First-principles data

Crystal  Symmetry  Case  Functional  Remark  Result  expt.
ZnNiCd₂F₈  Immm  -  PET-OMat-S (machine-learned potential)  -  atomic volume 13.9 Å³/atom  -
TaSe₂  P6₃/mmc  in the TaS₂ lattice  PBE+D3(BJ)  -  DOS within ~0.2 eV of EF 0.642 states/eV per atom  -
InGaP2  P3m1  +1.2% biaxial strain in the (0001) plane  PBEsol  -  strain energy Es 3.006 meV atom⁻¹; average in-plane stress (tensile positive) 1.819 GPa  -
ordered Si₀.₇₅Ge₀.₂₅O₂  R3̄  +3% isotropic strain within the (0001) plane  CHGNet 0.3.0 (machine-learned potential)  -  strain energy Es 14.18 meV atom⁻¹; average in-plane stress (tensile positive) 7.885 GPa  -
LiScMn₂O₄  P4/nmm  -  PBE+U  -  net spin moment 0.00 μB/atom  -
ordered Zn₀.₇₅Hg₀.₂₅Se  Pm  -1.5% isotropic strain within the (010) plane  PBE+D3(BJ)  -  calculated direct band gap 0.629 eV  -
In2GaPSb2  P3m1  on the lattice of In2GaAsSb2  PET-OMat-S (machine-learned potential)  -  C44 20.17 GPa; ν_VRH 0.242; aggregate compressional wave velocity VP 3.642 km/s; transverse wave speed cT in a polycrystalline solid 2.125 km/s; Debye temperature from elastic constants 220.8 K  -
MnTe  Cmcm  -  WC  -  net spin moment 0.00 μB/atom  -
NiCuAl2  P4mm  -  BLYP  -  atomic volume 13.8 Å³/atom  -
wurtzite InN  P6₃mc  -  PBEsol  -  C44 47.45 GPa; ν_VRH 0.325; estimated Vickers hardness (empirical correlation) 8.105 GPa; aggregate compressional wave velocity VP 5.471 km/s; transverse wave speed cT in a polycrystalline solid 2.789 km/s; Debye temperature from elastic constants 373.2 K  Vickers hardness 11.2 GPa, Debye temperature 660 K (wurtzite, calorimetric, calorimetry); InN (P63mc): C44 55 GPa (film, grazing-incidence inelastic x-ray scattering)
GaAlAs2  P3m1  -  GW (G0W0@PBE)  -  calculated band gap 1.31 eV  -
ScYTa2O8  C2  -  PBEsol  -  hole effective mass (harmonic mean over directions) 1.984 m_e  -
GeSi₂O₆  C222  +2% uniaxial strain parallel to [001]  PBEsol  doubtful  hole effective mass (harmonic mean over directions) 2.608 m_e  -
Gd₅Ga₂Al  I4/mcm  -  PBE+U  -  E_form -0.39 eV atom⁻¹  -
Cd₅Zn₃S₇Se  R3m  -  Stillinger-Weber (force field)  without LO-TO splitting  highest phonon wavenumber at q = 0 (without LO–TO splitting) 444 1/cm  -
HfGe₂N₄  R3m  -  PBEsol  -  atomic volume 11.2 Å³/atom  -